First-principles data

[DFT-r2SCAN] Sn3N4 in I41/amd, In substituting for Sn (4-fold site), 1 in 12: net spin moment of the cell = 0.993 μB, largest spin moment on one atom = 0.107 μB
[DFT-PBEsol] ordered MgTe₀.₅S₀.₅ in P4/mmm, tetragonal: volume = 21.8 Å³ per atom
[DFT (LDA)] NiPtS₂ in R3m, rhombohedral: volume = 15.2 Å³ per atom
[DFT-PBE] ordered Ba₀.₅Sr₀.₅FCl(110) surface in Imma, orthorhombic, thickness t = 8.6 Å: ionization potential = 6.47 eV
[WC] NiMnTe₂ in P3̄m1, trigonal: net magnetic moment = 0.83 μB per atom
[DFT-r2SCAN] ordered BiSbSe₀.₅Te₂.₅, isolated sheet: calculated widest gap near the Fermi level = 0.899 eV, calculated gap between filled and empty levels = 0.899 eV
[SCAN] hexagonal cadmium telluride(112̄0) surface, thickness t = 9.2 Å: electron affinity = 3.73 eV [experiment: CdTe (F-43m): electron affinity = 4.28 eV (p-type)]
[MACE-MPA-0 (machine-learned potential)] WSTe in P6̄m2, hexagonal, neutral antisite tungsten on the tellurium sublattice (W_Te) (site 2 of 2), 36-atom cell, chemical potentials of the pure elements (remark: doubtful: it includes the strain energy of another functional's geometry): formation energy = 3.20 eV
[DFT-PBEsol] Hf₃Si₃N₈ in R3, rhombohedral, substitutional sulfur impurity at the nitrogen site (S_N) (next to 3 Si), 1 of 16 replaced: lattice constant a = 9.515 Å, lattice constant c = 6.570 Å, mean distance from the doped site to its 3 nearest neighbours = 2.249 Å, change in volume per atom = 6.957 %
[DFT-PBEsol] ordered Mg₀.₅Zn₀.₅Se in P3m1, trigonal: bulk modulus = 55 GPa
[DFT-r2SCAN] Ga₆AsSb₅ in Cm, monoclinic: formation energy = -0.25 eV per atom
[PBE+D3(BJ)] FeTaSe4 in Cm, sheet, 1 layer: density of states within about 0.2 eV of the Fermi level = 0.277 states/eV per atom
[DFT-PBE] MnP-type nickel monosilicide(001) surface in Pnma, orthorhombic, thickness t = 8.4 Å: surface energy = 1.90 J/m²
[HSE06@PBE] boron nitride in P6̄m2, hexagonal, isolated sheet, 2 layers thick: calculated band gap = 5.72 eV [experiment: BN (P-6m2): optical gap = 5.83 eV (film, 1 layer, UV-vis absorption)]
[DFT-PBEsol] IrV, (110) film, about 8 Å thick, with Al for the outermost Ir: work function = 4.47 eV
[MACE-MPA-0 (machine-learned potential)] sodium lutetium sulfide in R3̄m, rhombohedral, neutral sulfur self-interstitial (Sᵢ), 28-atom cell, chemical potentials of the pure elements: formation energy = 1.59 eV
[PET-OMAD-S (machine-learned potential)] ordered Ga₀.₆Al₀.₄Sb(100) surface in Imm2, orthorhombic, thickness t = 6.5 Å: surface energy = 0.56 J/m²
[DFT-PBEsol] Hf3ZrSe4Te4, sheet (remark: doubtful): work function = 4.89 eV
[DFT (LDA)] RbCsGeF₆ in F4̄3m, cubic (remark: doubtful: it includes the strain energy of another functional's geometry): formation energy = -2.92 eV per atom
[rev-vdW-DF2] MoTaS₂Te₂ in P6̄m2, hexagonal, neutral molybdenum self-interstitial (Moᵢ), periodic cell with 24 atoms: largest shift of a host atom = 1.016 Å
[DFT-HSE06] CdMnS2 in R3m, (11-20) surface, 4.1 Å film (remark: not the ground state): electron affinity = 3.46 eV
[r²SCAN+D3(BJ)] Sr in Fm-3m: volume = 55.3 Å³ per atom [experiment: volume = 56.32 Å³/atom (diffraction)]
[DFT-r2SCAN] molybdenum monocarbide, (112̄0)-oriented slab, about 7 Å thick, with silicon in place of the outermost carbon: work function = 4.79 eV
[DFT-PBEsol] TaNbC2 in P4/mmm, (110) surface, 4.4 Å film: mean distance to the nearest neighbour = 2.135 Å, distance between the film's outermost nuclei = 2.293 Å, shortest distance between two atoms = 2.117 Å